r2SCAN predicts that triclinic Ca7Zr3Sb2O18 (#1) has an energy of formation of -3.09 eV/atom. PBE predicts that cubic NaPd6Pb (#225) has an energy of formation of -0.16 eV/atom. In experiments on Mn3Sn (P63/mmc), the volume is 15.77 Å³/atom (diffraction). PBE gives hexagonal Mn3Sn (#194) a volume of 14.3 Å³/atom. r2SCAN predicts that trigonal Cr2Ru2C (#164) (spin-restricted) has a bulk modulus of 306 GPa. r2SCAN predicts that antifluorite lithium selenide (#225) has a net moment of 0.00 μB/atom. PBE predicts that orthorhombic Rb2Mn5Te6 (#44) has a calculated band gap of 0.22 eV. r2SCAN predicts that hexagonal LiGdPb6 (#194) has a density of 10.25 g/cm³, an energy above competing phases of 16 meV/atom, a cohesive energy of 3.07 eV/atom and a states at Fermi level of 0.52 per eV per atom. r²SCAN+rVV10 gives KTl5S3 (C2/m) a volume of 30.9 Å³/atom. r2SCAN gives chalcopyrite TlAgSe2 a net moment of 0.00 μB/atom. HSE06 gives cubic NaAgF2 (#227) a calculated band gap of 3.39 eV. r2SCAN gives monoclinic EuNiGe (#14) a largest atomic moment of 6.72 μB, a magnetisation of 1.33 T, a size of the spin polarisation at Fermi level of 59 % and a lead of parallel spins over the best other order of 8 meV per magnetic atom. r2SCAN gives monoclinic KCu2H3O2(SeO4)2 (#12) an energy of formation of -0.98 eV/atom. a study of an altermagnet's splitting in HSE06 (with r²SCAN's k-mesh correction) gives monoclinic CaFeVO5 (#15) a mean altermagnetic splitting in HSE06 of 0.030 eV. HSE06 gives monoclinic NaBi3O6 (#12) a calculated band gap of 2.51 eV. r2SCAN gives hexagonal Ta2Fe3Si (#194) a largest atomic moment of 2.13 μB, a magnetisation of 0.00 T, a size of the spin polarisation at Fermi level of 0.0 % and a lead of parallel spins over the best other order of -16.6 meV per magnetic atom. r2SCAN predicts that orthorhombic Bi2O2(NO2)Cl (#35) has a volume of 16.0 Å³/atom. r²SCAN+rVV10 predicts that trigonal Gd2CI2 (#164) (remark: the magnetic order is undecided) has a largest atomic moment of 6.98 μB, a magnetisation of 0.00 T and a lead of parallel spins over the best other order of -1 meV per magnetic atom. r2SCAN predicts that UCu2Ge2 (I4/mmm) has an energy of formation of -0.34 eV/atom. the RPA on formation and cohesion (on PBEsol's orbitals) predicts that orthorhombic YScPt2 (#59) has a formation energy by the RPA of -1.23 eV per atom. In experiments on NaFeO2 (Pna21), the volume is 13.60 Å³/atom (diffraction). PBE gives tetragonal sodium ferrite (NaFeO2) (#122) a volume of 13.7 Å³/atom. HSE06 predicts that hexagonal CsK2Lu3O6 (#194) has a calculated least direct gap of 4.70 eV, a density of 7.13 g/cm³ and an energy above competing phases of 7 meV/atom. As measured, MgSnN2 (alloy, Fm-3m) has a band gap of 2.3 eV. HSE06 predicts that tetragonal magnesium tin nitride (MgSnN2) (#141) has a calculated band gap of 2.83 eV. r²SCAN+rVV10 predicts that La2SnTe4 (I-42d) has a density of 6.66 g/cm³, an energy above competing phases of 52 meV/atom and a cohesive energy of 4.51 eV/atom. r²SCAN+rVV10 predicts that triclinic H5P3O10 (#1) has a volume of 9.9 Å³/atom. r2SCAN gives LiSr2Nb3O10 (I-4m2) a calculated band gap of 1.97 eV. HSE06 predicts that tetragonal Ac4O5Te (#82) has a calculated least direct gap of 2.90 eV. r2SCAN gives NaCuMn3Se4 (Cm) an energy of formation of -0.87 eV/atom. HSE06 gives orthorhombic TlTaSe3 (#62) a calculated least direct gap of 0.82 eV. In experiments on Nb2O5 (C2/c), the density is 5.29 g/cm³ (B, X-ray). In experiments on Nb2O5 (phase not stated), the cohesive energy is 6.79 eV per atom. r2SCAN gives B-niobium(V) oxide (#15) a density of 5.22 g/cm³, an energy above competing phases of -75 meV/atom and a cohesive energy of 6.76 eV/atom. r²SCAN+D4 gives 2H-MoS2 (P63/mmc) a calculated excess of a free layer's least direct gap over its band gap of 0.06 eV, a depth of a free layer's highest filled level below the vacuum's of 6.12 eV, a step in the vacuum level across a free layer of 0.00 eV, a calculated excess of a free layer's band gap over the crystal's of 0.69 eV and a net moment of a free layer of 0 μB per nm². r2SCAN predicts that tetragonal CoCr5S8 (#119) has an energy above competing phases of 18 meV/atom. r²SCAN+U predicts that monoclinic LiFe2F6 (#3) has an energy of formation of -2.71 eV/atom.